| crystal | space group | system | method | remark | volume [A^3/atom] | measured |
|---|---|---|---|---|---|---|
| h-ScN | P63/mmc | -1% uniaxial strain along [0001] | PBEsol | - | 13.1 | unstrained ScN (Fm-3m): volume 11.39 Å³/atom (diffraction) |
| ThPb2 | P4/nmm | - | r2SCAN+SOC | - | 31.0 | - |
| Co9Cu5 | P3m1 | -2.4% biaxial strain in the (0001) plane | PBEsol | - | 10.4 | - |
| Hg2SeTe | R3m | - | LDA | - | 31.0 | - |
| Co₂MoVP₄ | P-6m2, #187 | uniaxially strained by -1.5% along [0001] | LDA | - | 12.3 | - |
| B3AsSb2 | I-4m2 | - | AM05 | - | 16.7 | - |
| cinnabar-type mercury selenide | - | - | BLYP | - | 29.8 | HgSe (F-43m): volume 28.15 Å³/atom (diffraction) |
| rock-salt LiCl | Fm-3m | - | PBE | - | 17.3 | volume 17.00 Å³/atom (diffraction) |
| CaMnO3 | Pnma | - | revPBE | not the ground state | 10.8 | - |
| Ru₇Ni₃ | Amm2, #38 | - | PET-OMat-S (machine-learned potential) | - | 13.0 | - |
| CsCl-type NbRu | - | - | LDA+SOC | - | 15.4 | volume 16.14 Å³/atom (diffraction) |
| Ir₃Pb₂Se₂ | R-3m, #166 | - | r²SCAN | doubtful | 20.6 | - |
| MoSi2-type Au2Al | I4/mmm | at 16 GPa | PBE+D3(BJ)-ATM | - | 15.0 | - |
| Cd₃CTe | Pmmm, #47 | - | PET-OMAD-S (machine-learned potential) | - | 22.1 | - |
| BaAl₂SnO₆ | R32, #155 | under 4 GPa pressure | PBE | - | 11.1 | - |
| Li₂La₂GaSi₂ | Cmc2₁, #36 | - | PET-OMat-S (machine-learned potential) | - | 21.7 | - |
| ordered CdSe₀.₈Te₀.₂ | I-4m2, #119 | - | r2SCAN+rVV10 | - | 29.8 | - |
| Pb₆SSe₅ | C2/m, #12 | under 4 GPa pressure | PBE | - | 27.5 | - |
| In₂AlGaAs₄ | P3m1, #156 | - | PBE | - | 26.6 | - |
| manganese | Fm-3m, #225 | - | PET-OMat-S (machine-learned potential) | - | 11.2 | Mn (I-43m): volume 12.21 Å³/atom (298 K, diffraction) |
| InGaNSb | Pmm2, #25 | - | MACE-MPA-0 (machine-learned potential) | doubtful: it relaxed to a cell whose proportions differ from the given one's by over 8% | 21.5 | - |
| BiSbTe₃ | Cm, #8 | - | PBE+D3(BJ) | - | 32.5 | - |
| manganese gallate | Fd-3m, #227 | uniaxially strained by +3% along [110] | MACE-MPA-0+D3(BJ) (machine-learned potential) | - | 11.2 | - |
| ordered Hf₀.₅Zr₀.₅Se₂ | C2/m, #12 | biaxially strained by +1% in the (100) plane | rev-vdW-DF2 | - | 25.8 | - |
| monoclinic InSe | C2/m | - | PBE+D3(BJ) | - | 25.9 | - |
| HAlO2 | Pa-3 | - | LAK | - | 6.8 | HAlO2 (Pnma): volume 7.38 Å³/atom (diffraction) |
| barium manganese fluoride | Cmc2₁, #36 | AFM, alternating (001) planes | PBE | - | 16.5 | BaMnF4 (Cmc21): volume 15.93 Å³/atom (255 K, diffraction) |
| sodium magnesium fluoride | Cmcm, #63 | initial space group Cmcm | PBEsol | - | 11.1 | NaMgF3 (Pnma): volume 11.23 Å³/atom (225 K, diffraction) |
| Zn₆S₂SeTe₃ | Cm, #8 | - | PBEsol | - | 24.5 | - |
| ordered AlP₀.₃₇₅As₀.₆₂₅ | R3m, #160 | biaxially strained by +1% in the (0001) plane | PBEsol | - | 22.3 | - |
| WC-type molybdenum mononitride | P-6m2, #187 | - | PBEsol | - | 9.9 | MoN (P63mc): volume 10.01 Å³/atom (diffraction) |
| hcp copper | P6₃/mmc, #194 | biaxially strained by +3% in the (11-20) plane | MACE-MPA-0 (machine-learned potential) | - | 12.5 | unstrained Cu (Fm-3m): volume 11.81 Å³/atom (diffraction) |